Simulation summary

4H-tin diselenide | SevenNet-l3i5 (machine-learned potential) (remark: doubtful: it includes the strain energy of another functional's geometry) | heat of formation: -0.3 eV per atom; vs measured: SnSe2 (P-3m1): formation enthalpy -121.34 kJ/mol, or -0.41919 eV/atom
Al2CuRu (P4/mmm, #123) | SevenNet-0 (machine-learned potential) | cell volume per atom: 13 Å³ per atom
Cd4S3Se (P3m1, #156), (0001) in-plane biaxial strain of -1.5%, no out-of-plane cell relaxation | B3LYP | calculated E_g (direct): 1.921 eV
PbGeO2 (Cm), at 4 GPa | LDA | electron band mass: 0.39 m_e
Si2GeO6 (C222), +2% biaxial strain in the (010) plane | r2SCAN | strain energy E_s: 6.449 meV atom⁻¹ | average of the two in-plane principal stresses (tension taken as positive): 3.780 GPa
C5HfSi4 (R3m, #160) | LAK | calculated E_g (direct): 1.750 eV
alpha-magnesium chloride | HSE06@PBE | calculated E_g (direct): 6.964 eV; vs measured: band gap 9.2 eV
HfO8Zr3 (Pmm2, #25) | PBE | isotropic shear modulus μ (Hill approximation): 43.01 GPa | isotropic Young's modulus in the Voigt–Reuss–Hill (VRH) scheme: 118.8 GPa
CdIn2SnO6 (P-6m2) | MACE-MPA-0 (machine-learned potential) (remark: without LO-TO splitting) | highest-frequency Γ mode without LO–TO splitting: 600 1/cm
Na3Cl2Br (I4/mmm), +2% biaxial strain in the (110) plane | PBE | cell volume per atom: 25 Å³ per atom
barium aluminum tantalate (Fm-3m, #225) | GW (G₀W₀@PBEsol) | calculated E_g (direct): 5.293 eV
PtRu (P-6m2, #187), under biaxial strain of +3% in the (11-20) plane | r2SCAN | calculated bandgap: 0.0 eV
Ga2NP (R3m, #160), with the lattice vectors of Al2NP | SCAN | calculated bandgap: 0.0 eV
Ba4Zr3SnO12 (P4/mmm), -2% biaxial strain in the (001) plane | PBEsol | lattice parameter along the a axis: 4.090 Å | lattice parameter c: 16.80 Å | density ρ: 6.700 g/cc | mean nearest-neighbour distance: 2.223 Å | min. Ba–1NN distance: 2.892 Å | longest Ba bond length in the first coordination shell: 2.951 Å
Ga4Se3S (P-6m2) | PET-MAD-S 1.6+D3(BJ) (machine-learned potential) (remark: without LO-TO splitting) | highest-frequency Γ mode without LO–TO splitting: 338 1/cm; vs measured: Ga4Se3S (alloy, P-6m2): highest zone-centre phonon 324.9 cm⁻¹ (300 K, Raman scattering)
CuAu-ordered copper indium sulfide (P-4m2, #115) | PBEsol (remark: without LO-TO splitting) | highest-frequency Γ mode without LO–TO splitting: 301 1/cm; vs measured: CuInS2 (I-42d): highest zone-centre phonon 328 cm⁻¹ (infrared spectroscopy)
zinc metasilicate (Ibam, #72), under biaxial strain of +2% in the (100) plane | PBEsol | lattice parameter along the a axis: 9.049 Å | lattice constant b: 11.14 Å | lattice parameter c: 5.606 Å | density ρ: 3.326 g/cc | mean nearest-neighbour distance: 1.698 Å | min. Si–1NN distance: 1.632 Å; vs measured: unstrained ZnSiO3 (ilmenite, R-3): density 5.253 g/cm³ (X-ray density, powder X-ray diffraction)
AgLuO2 (R-3m, #166) | PBE0@PBE | calculated bandgap: 3.0 eV
TiF2Br2 (Cmmm), -0.8% biaxial strain in the (010) plane | PBE+D3(BJ) | longest Ti bond length in the first coordination shell: 1.940 Å | out-of-plane strain normal to (010): 0.175 %
Ca5Si3 (I4/mcm, #140) | MACE-MPA-0 (machine-learned potential) | cell volume per atom: 27 Å³ per atom; vs measured: volume 27.13 Å³/atom (diffraction)
L12 FeNi3 (Pm-3m, #221) | PBEsol | cell volume per atom: 11 Å³ per atom; vs measured: volume 11.14 Å³/atom (diffraction)
Co2Ir (I4/mmm, #139) | CHGNet 0.3.0 (machine-learned potential) | cell volume per atom: 12 Å³ per atom
F6Pb2Zn (I4/mmm, #139), external pressure of 2.5 GPa | HSE06@PBE | calculated bandgap: 6.0 eV
BrCdCsI2 (Fmmm, #69) | HSE06 | calculated bandgap: 2.3 eV
S6Se2TaW3 (Imm2, #44) | PBE+D3(BJ) | density ρ: 8.187 g/cc | mean nearest-neighbour distance: 2.436 Å | lattice parameter along the a axis: 3.226 Å | lattice constant b: 24.39 Å | lattice parameter c: 5.583 Å | mean bond length between the Ta site and its 6 nearest neighbours: 2.446 Å
CrS8Sn2W, atomically thin sheet, +3% in-plane biaxial strain | PBEsol | mean nearest-neighbour distance: 2.292 Å | thickness between the outermost atoms: 8.810 Å | min. Sn–1NN distance: 2.498 Å | longest Sn bond length in the first coordination shell: 2.521 Å
LaLuO7Si2 (C2, #5) | PBE (remark: doubtful) | reciprocal of the direction-averaged inverse hole effective mass: 1.991 m_e
TiTaWSi6 (P2), +1.5% uniaxial strain along [001] | PBEsol | electronic density of states near the Fermi level (within about 0.2 eV): 0.348 states/eV per atom | strain energy E_s: 3.324 meV atom⁻¹ | longitudinal stress in uniaxial tension (+) or compression (−): 5.215 GPa
Mo3NbW2 (Cmm2, #35), under biaxial strain of -3% in the (010) plane | PET-MAD-S 1.6 (machine-learned potential) | strain energy E_s: 32.02 meV atom⁻¹ | average of the two in-plane principal stresses (tension taken as positive): -10.89 GPa
demicheleite-(Cl) (bismuth sulfochloride) (Pnma, #62), under biaxial strain of -0.5% in the (001) plane | r2SCAN+D3(BJ) | reciprocal of the direction-averaged inverse hole effective mass: 0.791 m_e | strain energy E_s: 0.173 meV atom⁻¹ | average of the two in-plane principal stresses (tension taken as positive): -0.191 GPa
Ni9PdPt2 (P4/mmm, #123) | PET-OMat-S (machine-learned potential) | cell volume per atom: 12 Å³ per atom
β-Si3N4 (P63/m) | PBE | density ρ: 3.129 g/cc | mean nearest-neighbour distance: 1.745 Å | lattice parameter along the a axis: 7.664 Å | lattice parameter c: 2.927 Å | mean bond length between the Si site and its 4 nearest neighbours: 1.747 Å; vs measured: density 3.1 g/cm³ (β, ceramic, hot-pressed), a = 7.607, c = 2.911 Å (β, ceramic, sintered with BeO and MgO additions, X-ray diffraction)